DFT results

Crystal & Symmetry & Theory & Result & measured \\
\hline
Ag2PbSiSTe3 & No. 8 & GGA-PBEsol & E_f -0.15 eV atom⁻¹ & - \\
epsilon-SnAg3 & - & HSE06 & mean atomic volume 19.1 Å3/atom & volume = 18.49 Å³/atom (diffraction) \\
InZrSe & No. 129 & SevenNet-0 (machine-learned potential) & mean atomic volume 22.2 Å3/atom & - \\
AsSe3S2F & No. 1 & HSE06+D3(BJ) & E_f -0.37 eV atom⁻¹ & - \\